Task: estimate the DSH result for ordered Na₀.₅Rb₀.₅BiS₂ (C2).
Answer: theoretical minimum direct band gap 2.828 eV

Task: estimate the r²SCAN+rVV10 result for Pt₆InSi (P4/mmm) (remark: doubtful: it includes the strain energy of another functional's geometry).
Answer: E_form -0.40 eV per atom

Q: What does r2SCAN give for ordered Mg₀.₄Cd₀.₆S (I-4m2)?
A: The theoretical minimum direct band gap is 2.337 eV.

Q: What does PBEsol+D3(BJ) give for CsSbS₂ (R3m)?
A: The average electron effective mass is 0.22 m_e.

Task: estimate the N12 result for GaAl3N3As (P3m1) (-2.4% biaxial strain in the (0001) plane).
Answer: electronic DOS in a window of about ±0.2 eV centered on the Fermi energy 0.323 states/eV per atom and mean in-plane normal stress in the tension-positive convention -1.222 GPa

Task: estimate the PBEsol result for L12 TiRh₃ (remark: without LO-TO splitting).
Answer: highest Γ-point phonon frequency 224 1/cm

Task: estimate the HSE06 result for B₄N₂PAs (P3m1) (applied [11-20]–[0001] shear of +2.25%) (remark: doubtful).
Answer: theoretical minimum direct band gap 0.595 eV

Q: What does PBEsol give for MgZr₂Cu (P4mm) (remark: without LO-TO splitting)?
A: The highest Γ-point phonon frequency is 238 1/cm.

Task: estimate the MACE-MPA-0 (machine-learned potential) result for delafossite ScCuO₂ (R-3m) (+0.5% biaxial strain parallel to (11-20)).
Answer: volume per atom 13.2 Å3/atom
When unstrained ScCuO2 (R-3m) is measured, the volume is 12.75 Å³/atom (diffraction).

Task: estimate the PBEsol result for Mg4HgTe5 (R3m).
Answer: theoretical minimum direct band gap 0.760 eV

Q: What does PBEsol give for ordered In₀.₅Al₀.₂₅Ga₀.₂₅P₀.₅Sb₀.₅ (Cm)?
A: The bulk modulus is 59 GPa.

Q: What does PBEsol give for ScNiSn (P6₃mc)?
A: The lowest Γ-point phonon frequency excluding acoustic modes (imaginary reported as negative) is 102.7 1/cm, the phonon-limited in-plane resistivity ρ_ab at 300 K is 45.38 μΩ-cm, the e-ph resistivity at 300 K (I ∥ c) is 37.83 μΩ-cm, the dimensionless electron–phonon coupling λ_el-ph is 0.728 and the electronic MFP λ_e (T = 300 K) is 3.763 nm.